VPBr [P-6m2, hexagonal] by PBE (remark: doubtful: it includes the strain energy of another functional's geometry) => energy of formation -0.2 eV per atom
TiGe3O8 [C2/m, monoclinic] by rev-vdW-DF2 => hole mass (harmonic mean over directions) 1.543 m_e
1T-hafnium(IV) sulfide [P-3m1, trigonal], +3% (0001) biaxial strain by PBE+D3(BJ) => lowest optical phonon at the zone centre (negative if imaginary) 143.1 cm⁻¹, mean electronic relative permittivity 8.340, long-wavelength refractive index (mean over directions) 2.888 [observed: unstrained HfS2 (CdI2 type, P-3m1): electronic permittivity 6.2 (in the basal plane, 298 K, infrared reflectance); unstrained HfS2 (P-3m1): refractive index 2.49]
HgZnSe2 [P3m1, trigonal] by optB88-vdW (remark: doubtful) => elastic constant C44 12.71 GPa, Poisson's ratio (Hill average) 0.393, longitudinal speed of sound in a polycrystal 3.382 km/s, transverse speed of sound in a polycrystal 1.420 km/s, elastic Debye temperature 160.4 K
MnFe2Co [Pmmm, orthorhombic] by MEAM (force field) (remark: without LO-TO splitting) => top optical phonon 307 cm⁻¹
LaAlNb2O8 [C2, monoclinic] by MACE-MPA-0+D3(BJ) (machine-learned potential) => bulk modulus 95 GPa
lanthanum iron oxide [Imma, orthorhombic] by LDA => net moment 0.5 μB per atom [observed: LaFeO3 (orthorhombic perovskite, Pnma): saturation moment per atom 0.0088 μB (single crystal, in a saturating field, weak ferromagnetic moment of canted antiferromagnet)]
K3TaO8 [I-42m] by WC => calculated smallest direct gap 3.371 eV
In3N2As [Imm2, orthorhombic] by SCAN (remark: doubtful: it includes the strain energy of another functional's geometry) => energy of formation 0.0 eV per atom
C14 ZrMn2 [P6_3/mmc, hexagonal], non-spin-polarized by LDA => density of states within about 0.4 eV of the Fermi level 1.382 states/eV per atom
Ta2SiGe [Pmm2, orthorhombic], ε_[010] = +1%, uniaxial by PBEsol => lowest optical phonon at the zone centre (negative if imaginary) 125.1 cm⁻¹
Ti3MoSi3Ge [Pmm2, orthorhombic], +0.8% (100) biaxial strain by r2SCAN => volume 15 Å³ per atom
LaScNb2O8 [C2] by PBE (remark: doubtful: it includes the strain energy of another functional's geometry) => energy of formation -3.0 eV per atom
Pd2Ni6Ge7Si [Pm, monoclinic], +1% (001) biaxial strain by SevenNet-0 (machine-learned potential) => volume 14 Å³ per atom
19H-carborundum, +1% (10-10) biaxial strain by non-SCC DFTB (tight binding) => volume 11 Å³ per atom [observed: unstrained SiC (P3m1): volume 10.34 Å³/atom (diffraction)]
FeNiB [Amm2, orthorhombic], ε_[001] = +1%, uniaxial by MACE-MPA-0 (machine-learned potential) => volume 9 Å³ per atom
Ti2TaNbSi2Ge2 [Pmm2, orthorhombic], -1% (010) biaxial strain by PBEsol (remark: doubtful: it includes the strain energy of another functional's geometry) => energy relative to the unstrained cell 0.665 meV/atom
GeSb2Se2Te2 [Imm2, orthorhombic] by PET-MAD-S 1.6 (machine-learned potential) => volume 30 Å³ per atom
CdZnAsBr [R3m, rhombohedral] by PET-MAD-S 1.6+D3(BJ) (machine-learned potential) (remark: without LO-TO splitting) => top optical phonon 266 cm⁻¹
ZrTa3Si4 [Pmm2] by MS2 (remark: doubtful: it includes the strain energy of another functional's geometry) => energy of formation -0.2 eV per atom
3R-silver indium oxide, -1.2% (10-10) biaxial strain by HSE06+D4 => calculated smallest direct gap 2.673 eV [observed: unstrained AgInO2 (3-layer polytype, R-3m): smallest direct gap 3.0 eV (powder, diffuse reflectance)]
NiCu7 [Fm-3m, cubic] by PET-OMat-S (machine-learned potential) (remark: without LO-TO splitting) => top optical phonon 260 cm⁻¹
Sr2HfTiO6 [Fm-3m, cubic] by SevenNet-0 (machine-learned potential) => energy of formation -3.3 eV per atom
manganese metatitanate-II, -1.5% (0001) biaxial strain by mBJ => largest spin moment on one atom 4.413 μB [observed: unstrained MnTiO3 (R3c): ordered moment 3.9 μB (for Mn, 2 K, neutron diffraction)]